Calculated properties

PET-OMat-S (machine-learned potential) predicts that MoAu3 in P6_3/mmc has a cell volume per atom of 17.4 Å3/atom.
Experiment gives Ge0.3Si0.7 (alloy, Fd-3m) a highest zone-centre phonon of 499 cm⁻¹ (film, Raman). MACE-MPA-0 (machine-learned potential) gives ordered Ge0.3Si0.7 in R3m (+1.5% biaxial (0001) strain at constant perpendicular cell length) (remark: without LO-TO splitting) a highest Γ-point phonon frequency of 403 cm⁻¹.
DD-r2SCANH predicts that NaInTe2 in C2 has a calculated Eg^dir of 1.664 eV.
GGA-PBEsol predicts that Cu2HgGeS2Te2 in Fmm2 has a cell volume per atom of 23.5 Å3/atom.
r2SCAN meta-GGA gives NaAlSiO4 in I-4 a calculated Eg^dir of 5.686 eV.
MACE-MPA-0 (machine-learned potential) gives ZrAuAl in Amm2 a cell volume per atom of 18.6 Å3/atom.
PET-MAD-S 1.6 (machine-learned potential) predicts that Mg4ZnO5 in I4/m has a cell volume per atom of 9.3 Å3/atom.
r2SCAN+rVV10 gives Au2Tl2I3Br5 in P1 (biaxially strained by +3% in the (001) plane) (remark: without LO-TO splitting) a highest Γ-point phonon frequency of 238 cm⁻¹.
PET-OMat-S (machine-learned potential) predicts that ZrTiSi in I4/mmm (+2.4% biaxial strain in the (001) plane) has a lowest Γ-point phonon frequency excluding acoustic modes (imaginary reported as negative) of 127.7 cm⁻¹.
GGA-PBEsol gives ZnAl2Te4 in I-4 (on the lattice of CdAl2Te4) an average nearest-neighbour interatomic distance of 2.660 Å and a ⟨dNN⟩ (Zn site, 4-fold coordination) of 2.685 Å.
BEEF-vdW predicts that AgCu2PS4 in Pmn2_1 (ε_[010] = +1.6%, uniaxial) has a calculated Eg^dir of 1.244 eV.
rSCAN predicts that niobium hemicarbide in Pnnm (remark: doubtful: it includes the strain energy of another functional's geometry) has an energy relative to the P-3m1 phase of 1.37 meV per atom.
In the lab, Ir3Si (I4/mcm) shows a density of 18.511 g/cm³ (X-ray). GGA-PBEsol gives Ir3Si in P4/mmm a crystallographic density Dx of 18.61 g/cm³, an average nearest-neighbour interatomic distance of 2.569 Å, a cell length a of 2.767 Å, a length of lattice vector c of 7.047 Å and a d_avg (Ir site to first-shell neighbours) of 2.732 Å.
PBEsol+D3(BJ) predicts that BAlIn2N3P in Amm2 (remark: doubtful: it includes the strain energy of another functional's geometry) has an E_f of -0.36 eV atom⁻¹.
HSE06 hybrid DFT gives MgZnZr6O2 in Fm-3m (remark: doubtful: the cell and its end members may not have kept one structure) an alloy formation enthalpy from the Pm-3m parent compounds MgZr3O and ZnZr3O of 6.529 meV per atom.
r2SCAN meta-GGA gives PdNi2Al in P4/mmm (ε_[001] = -1%, uniaxial) a mean ε_trans of 0.377 %.
GFN1-xTB (tight binding) predicts that ordered InP0.5As0.5 in P3m1 (+2.4% biaxial (0001) strain at constant perpendicular cell length) has a strain energy of 12.28 meV per atom and an average in-plane stress (tensile positive) of 2.873 GPa.
PBEsol+DMFT gives TiTa3C2 in P3m1 (remark: doubtful: differences from other cells or methods may come from unequal k-meshes, smearings or other settings) a largest persistent d-electron local moment in the paramagnet of 0.108 Bohr magnetons, an instantaneous d-shell moment (maximum over sites) of 1.539 Bohr magnetons and a quasiparticle mass renormalisation of 1.045.
SG4 gives CsInSe2 in I-4m2 an E_f of -0.83 eV atom⁻¹.
GGA-PBEsol gives GeZr2C3 in P3m1 (remark: without LO-TO splitting) a highest Γ-point phonon frequency of 702 cm⁻¹.
GGA-PBEsol gives Ag3C3N3TeS2 in Cm (remark: doubtful: it relaxed to a cell whose proportions differ from the given one's by over 8%) a hole effective mass mh* harmonically averaged over directions of 0.576 m₀, a G_VRH of 7.20 GPa, a Young's modulus E in the Hill approximation of 19.98 GPa, a maximum zone-centre vibrational frequency of the computational cell of 2160 cm⁻¹, an alloy formation enthalpy from the R3m parent compounds AgCNS and AgCNTe of 3.467 meV per atom and a Poisson's ratio (Voigt–Reuss–Hill average) of 0.387.
r2SCAN-L predicts that titanium monosulphide in P-6m2 has a calculated band-gap energy of 0.00 eV.
GGA-PBEsol predicts that BeZnTeSe in P1 (remark: doubtful: it relaxed to a cell whose proportions differ from the given one's by over 8%) has a cell volume per atom of 22.2 Å3/atom.
r2SCAN+D4 gives Mg2CdZnSe4 in P-4m2 a me* of 0.17 m₀.
GGA-PBEsol predicts that Mg2PbSiSb4 in I-4 (remark: without LO-TO splitting) has a highest Γ-point phonon frequency of 326 cm⁻¹.
MACE-MPA-0 (machine-learned potential) predicts that Na2HOCl in P2_1/m has a lowest Γ-point phonon frequency excluding acoustic modes (imaginary reported as negative) of 70.32 cm⁻¹.
BEEF-vdW predicts that Hf2SnS3Se3 in P3m1 (-1.5% biaxial strain in the (0001) plane) has a cell volume per atom of 25.7 Å3/atom.
r2SCAN meta-GGA gives CsNaNb2O6 in Pm a calculated band-gap energy of 2.18 eV.
PET-OMAD-S (machine-learned potential) gives In2GaPSb2 in I-4m2 a G_VRH of 24.64 GPa, a Young's modulus E in the Hill approximation of 63.50 GPa, a C11 of 89.42 GPa, a C12 of 21.64 GPa, a C13 of 39.17 GPa and a C33 of 72.04 GPa.
GGA-PBEsol gives europium dicarbide in I4/mmm a near-Fermi-level density of states (DOS, window half-width ≈ 0.2 eV) of 2.200 states/eV per atom, a mean Fermi velocity ⟨vF⟩ of 0.702 10⁵ m/s, a spin polarisation in the vicinity of the Fermi level of 94.32 % and a largest local spin magnetic moment μ_spin of 6.492 Bohr magnetons.
GGA-PBEsol gives Hf2V3Pt in R-3m a near-Fermi-level density of states (DOS, window half-width ≈ 0.2 eV) of 0.814 states/eV per atom, a G_VRH of 82.00 GPa, a Young's modulus E in the Hill approximation of 215.3 GPa, a C11 of 282.0 GPa, a C12 of 134.9 GPa and a C13 of 141.4 GPa.
HSE06 hybrid DFT gives Sr2HgP2 in I4/mmm a calculated band-gap energy of 0.96 eV.